Calculated properties

| compound | symmetry | case | lab value | theory | volume [Å³/atom] |
|---|---|---|---|---|---|
| ordered Ga0.5Al0.5N | C2/m | - | - | DFT (PBEsol) | 8.9 |
| ordered Sc0.5In0.5N | R-3m | -2.4% biaxial strain in the (0001) plane | - | DFT (PBE) | 11.9 |
| Si3Ge2Sn | Imm2 | +1.2% biaxial strain in the (001) plane | - | DFT (PBEsol) | 23.3 |
| cubic ZrO2 | Fm-3m | - | volume = 10.99 Å³/atom (diffraction) | MACE-MPA-0 (machine-learned potential) | 11.4 |
| rhombohedral barium titanate | R3m | - | volume = 12.84 Å³/atom (diffraction) | PET-OMat-S+D3(BJ) (machine-learned potential) | 13.1 |
| ScTaO4 (scandium tantalate) | Pnc2 | +0.8% uniaxial strain along [001] | - | MACE-MPA-0 (machine-learned potential) | 12.0 |
| Ni2AgSn | Fm-3m | +1.5% uniaxial strain along [111] | - | PET-MAD-S 1.6 (machine-learned potential) | 14.6 |
| ordered MgSn0.5Ge0.5O3 | Cm | - | - | rigid-ion Morse (force field) | 11.9 |
| CdPbSb2 | P-4m2 | at 2 GPa | - | PET-OMAD-S (machine-learned potential) | 34.0 |
| sarcopside-type Ni3P2O8 | - | at 6 GPa | Ni3P2O8 (P21/c) at ambient pressure: volume = 10.65 Å³/atom (diffraction) | DFT (PBEsol) | 9.9 |
| Li2NiFeO4 | I-4m2 | - | - | MACE-MPA-0 (machine-learned potential) | 9.2 |
| TaW2N3 | P-3m1 | at 9 GPa | - | r2SCAN meta-GGA | 10.2 |